{"formula": "CsRbIrCl4Br2", "sg": "I-4m2", "case": "+2.4% biaxial strain in the (001) plane", "xc": "AM05", "remark": "doubtful: the average over energy may be far from the value at the Fermi level itself, and can even change the other way", "DOS within ~0.2 eV of E_F [states/eV per atom]": 0.851}
{"formula": "potassium lanthanum niobium oxide (KLaNb2O6)", "sg": "C2/m", "xc": "SevenNet-l3i5+D3(BJ) (machine-learned potential)", "lowest q = 0 optical phonon frequency ν_opt (minus sign if imaginary) [cm-1]": -93.75}
{"formula": "Ga2Al2NSb3", "sg": "P3m1", "case": "cell parameters taken from Ga2Al2NAs3", "xc": "r2SCAN+rVV10", "DOS within ~0.2 eV of E_F [states/eV per atom]": 0.118}
{"formula": "Ti2CdI4", "sg": "C2/m", "xc": "r2SCAN", "shortest Cd–neighbor distance in the first coordination shell [Å]": 3.735, "d_max from Cd to its first coordination shell [Å]": 4.096}
{"formula": "intermetallic CoRu3Cu4", "sg": "P4mm", "xc": "PBEsol+SOC", "DOS within ~0.2 eV of E_F [states/eV per atom]": 0.808}
{"formula": "intermetallic PdCu4", "sg": "P4_2/m", "case": "(001) in-plane biaxial strain of +2.4%, no out-of-plane cell relaxation", "xc": "r2SCAN", "DOS within ~0.4 eV of E_F [states/eV per atom]": 0.305, "elastic strain energy [meV per atom]": 13.20, "mean biaxial stress (tension positive) [GPa]": 7.200}
{"formula": "lutetium tungsten oxide (LuWO4)", "sg": "I4_1/a", "xc": "r2SCAN", "cell parameter a [Å]": 5.165, "c-axis lattice parameter [Å]": 10.82, "density ρ [g/cm3]": 9.731, "average nearest-neighbor distance [Å]": 1.931}
{"formula": "Fe7Rh3PdNi3", "sg": "P4mm", "xc": "PET-OMat-S (machine-learned potential)", "volume [Å3/atom]": 12.3}
{"formula": "intermetallic Nb2Ga", "sg": "I4/mmm", "xc": "LDA", "calculated band gap [eV]": 0.00}
{"formula": "rubidium potassium mercury antimonide (RbKHgSb)", "sg": "F-43m", "xc": "MS-B86bl", "volume [Å3/atom]": 36.1}
{"formula": "AgGa2S3Br", "sg": "Cm", "xc": "r2SCAN", "density ρ [g/cm3]": 4.206, "average nearest-neighbor distance [Å]": 2.308, "cell parameter a [Å]": 12.63, "cell parameter along the b axis [Å]": 3.698, "c-axis lattice parameter [Å]": 7.251, "conventional unit cell angle β [°]": 99.10}
{"formula": "intermetallic Ti6CoPt", "sg": "I4/mmm", "case": "under biaxial strain of +2% in the (001) plane", "xc": "MS-PBEl", "remark": "doubtful: the average over energy may be far from the value at the Fermi level itself, and can even change the other way", "DOS within ~0.2 eV of E_F [states/eV per atom]": 1.262}
{"formula": "intermetallic Nb6MgPd3", "sg": "Amm2", "xc": "HSE06", "DOS within ~0.2 eV of E_F [states/eV per atom]": 0.547}
{"formula": "ZrMnRh2", "sg": "P4/mmm", "xc": "r2SCAN", "formation energy from the elements [eV per atom]": -0.78}
{"formula": "Pb3ZnS2Se2", "sg": "P3m1", "xc": "PBEsol", "remark": "without LO-TO splitting", "top zone-centre optical mode [cm-1]": 269}
{"formula": "epsilon-Ti2N", "case": "applied [110]–[001] shear of +3%", "xc": "LDA", "calculated band gap [eV]": 0.00}
{"formula": "magnesium molybdenum fluoride (MgMoF6)", "sg": "P-31c", "case": "(0001) in-plane biaxial strain of +1.6%, no out-of-plane cell relaxation", "xc": "PBEsol", "DOS within ~0.4 eV of E_F [states/eV per atom]": 0.513, "degree of spin polarisation around E_F [%]": 100, "largest local magnetic moment (spin contribution) [Bohr magnetons]": 1.248, "elastic strain energy [meV per atom]": 1.147, "mean biaxial stress (tension positive) [GPa]": 0.794}
{"formula": "CsLaTe2", "sg": "P63/mmc", "xc": "MACE-MPA-0 (machine-learned potential)", "formation energy from the elements [eV per atom]": -1.53}
{"formula": "titanium nickel platinum antimonide (Ti3Ni3PtSb4)", "sg": "Cm", "case": "cell parameters taken from Ti3Ni3PtBi4", "xc": "BEEF-vdW", "reciprocal of the direction-averaged inverse hole effective mass [m₀]": 0.797}
{"formula": "Sr2Pb3O8", "sg": "C2/m", "xc": "MACE-MPA-0 (machine-learned potential)", "G_VRH [GPa]": 31.78, "Hill-averaged Young's modulus [GPa]": 84.99, "ν_VRH": 0.337, "longitudinal acoustic velocity (polycrystalline average) [km s⁻¹]": 4.310, "transverse elastic wave velocity in the polycrystal [km s⁻¹]": 2.136, "θ_D^el [K]": 277.8}
{"formula": "copper scandium selenide (CuScSe2)", "sg": "P3m1", "xc": "PBEsol", "C13 [GPa]": 53.73, "C33 [GPa]": 127.5, "C44 [GPa]": 25.41, "ν_VRH": 0.328, "longitudinal acoustic velocity (polycrystalline average) [km s⁻¹]": 4.724, "transverse elastic wave velocity in the polycrystal [km s⁻¹]": 2.391}
{"formula": "CsBe4As3", "sg": "P4/mmm", "xc": "r2SCAN+SOC", "reciprocal of the direction-averaged inverse hole effective mass [m₀]": 0.264}
{"formula": "strontium zinc silicide (SrZnSi)", "sg": "P-6m2", "case": "cell parameters taken from LaZnSi", "xc": "WC", "DOS within ~0.2 eV of E_F [states/eV per atom]": 0.404, "average Fermi velocity [10⁵ m/s]": 3.710}
{"formula": "tungsten palladium nickel germanide (WPdNi2Ge2)", "sg": "P4mm", "xc": "PBEsol+DMFT", "largest long-lived d-shell local moment in the paramagnetic state [Bohr magnetons]": 0.089, "largest instantaneous d-electron local moment [Bohr magnetons]": 0.982, "quasiparticle mass renormalisation": 1.194}
{"formula": "magnesium titanium oxide (Mg6TiO8)", "sg": "Fm-3m", "xc": "LAK", "remark": "doubtful", "average electron effective mass [m₀]": 3.16}
{"formula": "palladium selenide (Pd3Se2)", "sg": "R32", "xc": "SevenNet-l3i5 (machine-learned potential)", "formation energy from the elements [eV per atom]": -0.27}
{"formula": "Ag2HgSiSSe3", "sg": "Cm", "xc": "MACE-MPA-0 (machine-learned potential)", "lowest q = 0 optical phonon frequency ν_opt (minus sign if imaginary) [cm-1]": 24.98}
{"formula": "intermetallic Pt3In", "sg": "I4/mmm", "case": "+0.8% [110] uniaxial strain", "xc": "LDA", "DOS within ~0.2 eV of E_F [states/eV per atom]": 0.854, "average Fermi velocity [10⁵ m/s]": 3.388, "elastic strain energy [meV per atom]": 0.457, "tension-positive uniaxial stress [GPa]": 1.190}
{"formula": "alpha-rhombohedral B", "case": "under biaxial strain of +1.6% in the (11-20) plane", "xc": "PET-OMAD-S (machine-learned potential)", "volume [Å3/atom]": 7.4, "measured": "unstrained B (R-3m): volume 7.32 Å³/atom (diffraction)"}
{"formula": "intermetallic ZrTi5Fe4Cu2", "sg": "I4/mmm", "xc": "r2SCAN", "cell parameter a [Å]": 4.229, "c-axis lattice parameter [Å]": 18.45, "density ρ [g/cm3]": 6.853, "average nearest-neighbor distance [Å]": 2.576}
{"formula": "Zn3SSe2", "sg": "P3m1", "xc": "r2SCAN", "average electron effective mass [m₀]": 0.15}
{"formula": "beta-BiNbO4", "case": "under biaxial strain of +0.5% in the (010) plane", "xc": "r2SCAN", "d_max from O to its first coordination shell [Å]": 2.370, "perpendicular strain ε_⊥ along the (010) normal [%]": -0.349}